- hexagonal NaLiS₂ in P6₃/mmc: PBEsol (remark: doubtful) hole effective mass (harmonic mean over directions) 0.843 m0
- fluorite titanium(IV) oxide in Fm-3m: r2SCAN electron effective mass m* 0.83 m0; vs measured: TiO2 (anatase, I41/amd): electron mass 1 m_e (approximate)
- triclinic ScNb₂VB₄ in P1, P1-ordered, unlike-pair fraction 59%: PBE ρ_calc 6.017 g/cm^3, mean nearest-neighbour (NN) spacing 2.095 angstrom, a-axis length 4.668 angstrom, b 6.223 angstrom, lattice constant c 6.593 angstrom
- ZrPtSe₂Te₂, 2D form, both in-plane lattice constants changed by +1.5%: PBEsol calculated direct gap Eg,dir 0.709 eV
- rhombohedral Cd₂SnSiO₆ in R3, (10-10) plane strained biaxially by -2.4%: PBEsol electron effective mass m* 0.22 m0
- GeSi5 in P3m1, at 2 GPa: PBEsol lowest ω_opt(Γ) (< 0 if imaginary) 78.48 cm-1
- trigonal HfSTe in P3m1, uniaxially strained by +1% along [11-20]: LDA calculated band gap Eg 0.0 eV
- monoclinic W₃TaO₈ in P2/m: r2SCAN volume per atom 11 Å³/atom
- wurtzite aluminum monophosphide in P6₃mc: r2SCAN compression modulus 91 GPa; vs measured: AlP (F-43m): bulk modulus 95 GPa
- MgCo6Si4Ge2 in P3m1, +2% biaxial strain in the (0001) plane: PBEsol a-axis length 4.994 angstrom, lattice constant c 7.409 angstrom, ρ_calc 6.594 g/cm^3, mean nearest-neighbour (NN) spacing 2.351 angstrom, shortest Ge–neighbor distance in the first coordination shell 2.372 angstrom, maximum first-shell Ge–neighbour separation r_max 2.603 angstrom
- Cs2PtC2 in P-3m1, -0.75% biaxial strain in the (10-10) plane: r2SCAN volume per atom 29 Å³/atom; vs measured: unstrained Cs2PtC2 (P-3m1): volume 28.71 Å³/atom (diffraction)
- rock-salt stannous selenide: GW (G0W0 from PBEsol) (remark: doubtful: the step to a band edge, which was taken from another method's bands, may not hold here) calculated band gap Eg 0.2 eV; vs measured: SnSe (Pnma): band gap 0.9 eV (indirect)
- tetragonal LiBiZr₂O₆ in P4/mmm: PBE ρ_calc 5.839 g/cm^3, mean nearest-neighbour (NN) spacing 2.223 angstrom, a-axis length 4.109 angstrom, lattice constant c 8.325 angstrom, mean distance d_avg of the 6 nearest atoms from the Zr site 2.076 angstrom
- Ge3N4 in P31c: PBEsol elastic stiffness coefficient c33 320.4 GPa, elastic stiffness coefficient c44 84.41 GPa
- cubic Ga₄P₃N in P-43m: PBE VRH shear modulus G 56.44 GPa, polycrystalline Young's modulus (Hill) 139.9 GPa, elastic stiffness coefficient c11 143.3 GPa, elastic stiffness coefficient c12 62.39 GPa, elastic stiffness coefficient c44 70.56 GPa, polycrystalline Poisson's ratio ν (Hill average) 0.239
- tetragonal Ba₂ZrPbO₆ in P4/mmm: MACE-MPA-0 (machine-learned potential) (remark: without LO-TO splitting) maximum zone-center phonon frequency (no LO-TO splitting) 677 cm-1
- orthorhombic magnesium thioaluminate in Pnma, (010) plane strained biaxially by +1.5%: PBEsol calculated direct gap Eg,dir 2.867 eV; vs measured: unstrained MgAl2S4 (Pnma): band gap 4.33 eV (single crystal, 13 K, optical absorption)
- WMoO6 in Imma, +3% biaxial strain in the (001) plane, other dimensions held: PBEsol (remark: doubtful: the gap is so narrow that the bands may be crossed or inverted) calculated band gap Eg 0.1 eV
- triclinic Li₂BiAsF₁₂ in P-1, (001) plane strained biaxially by -0.8%: PBE maximum first-shell As–neighbour separation r_max 1.769 angstrom, out-of-plane strain ε⊥ for the (001) orientation 0.370 %
- hexagonal cupric selenide, (0001) plane strained biaxially by +1.6%: PET-OMat-S (machine-learned potential) E(ε) − E(0) 5.750 meV per atom, ⟨σ∥⟩ (tension positive) 2.727 GPa
- trigonal CaAl₂Ge₂ in P-3m1, uniaxially strained by +1.6% along [0001]: PBE calculated band gap Eg 0.0 eV
- LiErSe2 in R-3m: LDA net magnetization 0.7 μB/atom
- orthorhombic bismuth antimonate in Cmmm, (001) plane strained biaxially by +0.8%: LDA volume per atom 14 Å³/atom; vs measured: unstrained BiSbO4 (C2/c): volume 12.86 Å³/atom (293 K, diffraction)
- monoclinic Ga₃AlN₄ in C2/m: PBEsol (remark: doubtful) hole effective mass (harmonic mean over directions) 0.783 m0
- hcp Ir in P63/mmc: PBEsol DOS within ~0.2 eV of EF 1.165 states/eV per atom, average electron speed at the Fermi level 5.456 10⁵ m/s, VRH shear modulus G 161.2 GPa, polycrystalline Young's modulus (Hill) 424.7 GPa, elastic stiffness coefficient c11 664.7 GPa, elastic stiffness coefficient c12 230.9 GPa; vs measured: Ir (Fm-3m): shear modulus 214 GPa, Young's modulus 510 GPa
- hexagonal diamond elemental silicon in P6₃/mmc, (10-10) plane strained biaxially by -0.5%: PET-OMAD-S (machine-learned potential) E(ε) − E(0) 0.560 meV per atom, ⟨σ∥⟩ (tension positive) -0.904 GPa
- ScIn2AlO6 in R3, R3 order with 46% unlike pairs: PBEsol energy relative to the R3 ordering with 42% unlike pairs 0.141 meV per atom
- monoclinic Ga₂Al₂SiO₈ in C2/m, (001) plane strained biaxially by -1.6%: PBE (remark: doubtful) hole effective mass (harmonic mean over directions) 3.229 m0
- tetragonal aluminum orthoniobate in P-4m2, at 8 GPa: optB88-vdW calculated band gap Eg 2.3 eV
- trigonal Al₂SSe₂ in P3m1, at 3 GPa: PBE+D3(BJ) (remark: doubtful: the gap is so narrow that the bands may be inverted) electron effective mass m* 0.25 m0
- PtNi2CoAl2 in P4mm: PBE volume per atom 12 Å³/atom
- tetragonal barium metatitanate in P4mm: PBEsol ρ_calc 6.099 g/cm^3, mean nearest-neighbour (NN) spacing 2.083 angstrom, a-axis length 3.957 angstrom, lattice constant c 4.054 angstrom, mean distance d_avg of the 8 nearest atoms from the Ba site 2.790 angstrom; vs measured: density 5.9 g/cm³ (single crystal, given as specific gravity), a = 3.994, c = 4.033 Å (tetragonal perovskite, XRD)